Calculated properties

Compound & Space group & measured & Theory & Result \\
\hline
Fr₂KPdF₆ & I4/mmm, No. 139 & - & r2SCAN & electron density of states mass 16 m_e; effective density of conduction states at 300 K 1.7e+21 per cm³; distance to the next conduction band of its spin 0.47 eV; hole density of states mass 23 m_e; effective density of valence states at 300 K 2.8e+21 per cm³; distance to the next valence band of its spin 1.07 eV \\
LaCoP & P6₃/mmc, No. 194 & - & r2SCAN & nearest neighbours (Co–P) 2.28 Å; nearest neighbours (La–Co) 3.12 Å \\
W(PO₄)F & C2/c, No. 15 & - & HSE06 & computed least direct gap 2.09 eV \\
SrAl₄S₇ & Pmn2₁, No. 31 & - & r2SCAN & electrons per atom (filled shells, Al 3p) 1.6; electrons per atom (filled shells, S 3p) 4.9; band centre from the valence band top (filled shells, S 3p) -1.88 eV \\
MgMnSnO₄ & Imma, No. 74 & - & r2SCAN+U & elastic constant (C44) 86.3 GPa; elastic constant (C55) 72.2 GPa; elastic constant (C66) 42.3 GPa \\
ScZrMnSi₂ & C2/m, No. 12 & - & r2SCAN & bulk modulus 119 GPa \\
TaV₂Ga & P4/mmm, No. 123 & - & r2SCAN & mean Bader charge (Ta) -0.13 e; mean Bader charge (V) 0.49 e; mean Bader charge (Ga) -0.86 e \\
Sr4CrN4 & Pnma & - & r2SCAN shifted to the HSE06 gap & computed onset above band gap 0.38 eV; onset of direct absorption at 10 per μm 2.65 eV; direct absorption at 589 nm 0.00 per μm; efficiency of an ideal solar cell 0.5 μm thick by direct absorption 12.6 % \\
HgIn & R3̄m, No. 166 & - & r2SCAN & wavelength (dip in reflectance) 560 nm; reflectance (dip in reflectance) 69 % \\
Zr₆PdAs₂ & P6̄2m, No. 189 & - & r2SCAN & electrons per atom (filled shells, Zr 4d) 3.1; band centre from the Fermi level (filled shells, Zr 4d) -1.76 eV; electrons per atom (filled shells, Pd 4d) 9.0; band centre from the Fermi level (filled shells, Pd 4d) -4.36 eV; electrons per atom (filled shells, As 4s) 1.5; band centre from the Fermi level (filled shells, As 4s) -11.63 eV \\
FeIrAl2 & P4/mmm & - & r2SCAN & sizes of spin moments (with spin-orbit coupling, Fe) 2.12 μB \\
Ca4AgCd3 & R-3m & - & r2SCAN & resistivity times mean free path along worst axis 14.6 ×10⁻¹⁶ Ω m² \\
Li₃FeN₂ (lithium iron nitride) & Ibam, No. 72 & - & r2SCAN & gap slope with pressure -3.5 meV/GPa; computed gap slope with log volume 0.32 eV; computed least direct gap slope with log volume 0.69 eV; log moment slope with log volume 0.55; hydrostatic bulk modulus 93.6 GPa \\
KAgAlF₆ & C2, No. 5 & - & HSE06 & sizes of the largest moments within atomic spheres (Ag) 0.64 μB \\
SrMnO₃ (strontium manganite) & C2/c, No. 15 & - & r2SCAN+U & formation energy -2.51 eV per atom \\
Y₂RhIrGa & Imm2, No. 44 & - & r2SCAN & mean Bader charge (Y) 1.67 e; mean Bader charge (Rh) -1.43 e; mean Bader charge (Ir) -1.90 e; mean Bader charge (Ga) -0.02 e \\
KTlPb2Cl8 & P2/m & - & r2SCAN+rVV10 shifted to the HSE06 gap & computed onset above band gap 0.20 eV; onset of direct absorption at 10 per μm 2.88 eV; direct absorption at 589 nm 0.00 per μm; efficiency of an ideal solar cell 0.5 μm thick by direct absorption 11.5 % \\
Sr₂Cu₃In & Fmmm, No. 69 & - & r2SCAN & formation energy -0.12 eV per atom \\
K6IBr5 & C2/m & - & r2SCAN+rVV10 & field gradient Vzz (I) -0.38 ×10²¹ V/m²; field gradient's asymmetry (I) 0.01; quadrupole coupling size (I) 6.38 MHz; highest NQR line (I) 1.91 MHz \\
Nb₁₄WMo & Cmmm, No. 65 & - & r2SCAN & interband ε2 (0.5 eV) 104; interband ε2 (0.75 eV) 31; interband ε2 (1 eV) 17; interband ε2 (1.25 eV) 16; interband ε2 (1.5 eV) 18; interband ε2 (2 eV) 22 \\
AgCrO3F & C2/m & - & r2SCAN shifted to the HSE06 gap & refractive index at 589 nm (perpendicular to the ab plane) 2.04; refractive index at 589 nm (along b) 2.41; refractive index at 589 nm (along a) 2.50 \\
AgAuBi & P4/nmm & - & r2SCAN & interband ε2 (0.5 eV) 56; interband ε2 (0.75 eV) 67; interband ε2 (1 eV) 55; interband ε2 (1.25 eV) 47; interband ε2 (1.5 eV) 34; interband ε2 (2 eV) 14 \\
K₃HoSi₂O₇ & P6₃/mcm, No. 193 & volume = 15.40 Å³/atom (diffraction) & r2SCAN & volume 15.3 Å³ per atom \\
SrLa₂TiN₄ & Cmcm, No. 63 & - & r2SCAN & nearest neighbours (Ti–N) 1.87 Å; nearest neighbours (La–N) 2.48 Å; nearest neighbours (Sr–N) 2.87 Å \\